[r2SCAN+U] LaV3O6 (P2_12_12_1) (remark: the magnetic order is undecided): net magnetization = 0.00 μB/atom
[r2SCAN+U+rVV10] romarchite (tin monoxide): volume per atom = 17.2 Å³ per atom [measured: volume 18.13 Å³/atom (296 K, diffraction)]
[r²SCAN] ReIr (Pmma), (101) slab: E_surf = 3.62 J m-2
[r²SCAN] Cu5Si3 (P21/m): volume per atom = 13.3 Å³ per atom
[r2SCAN+rVV10] PtSiSb2 (Pmn21): volume per atom = 22.7 Å³ per atom
[r2SCAN+rVV10] PdGaS3 (P4_2/m): computed smallest direct gap = 1.79 eV
[r2SCAN+U] SrZnNiO3 (Pmmm): heat of formation = -1.95 eV/atom
[r2SCAN+U+rVV10] Bi2NiHfO6 (P2_1/c): computed bandgap energy = 3.15 eV
[r2SCAN+U+rVV10] Ni16O15(OH)2 (P-3m1): volumetric mass density = 6.52 g cm⁻³, decomposition energy ΔEd (compound minus competing phases) = 6 meV per atom
[r2SCAN+rVV10] TiO(CO3) (P2_1/c): decomposition energy ΔEd (compound minus competing phases) = 33 meV per atom
[r²SCAN] Zn2HfGeO6 (P2_1/c): volumetric mass density = 6.43 g cm⁻³, decomposition energy ΔEd (compound minus competing phases) = 103 meV per atom, cohesive energy = 5.29 eV/atom
[r²SCAN] VCrMn4Co6B6 (Pmm2), (201) slab: E_surf = 2.94 J m-2
[r²SCAN] Y12FeCo4Pb (Immm): volumetric mass density = 5.74 g cm⁻³, decomposition energy ΔEd (compound minus competing phases) = 27 meV per atom, cohesive energy = 4.37 eV/atom, D(EF) = 0.50 per eV per atom
[r²SCAN] CaGa5Si3 (P4/nmm): net magnetization = 0.00 μB/atom
[r2SCAN+rVV10] ScSn3Bi5 (P1): net magnetization = 0.00 μB/atom
[r²SCAN] Mg3Ga2O4 (P1): net magnetization = 0.00 μB/atom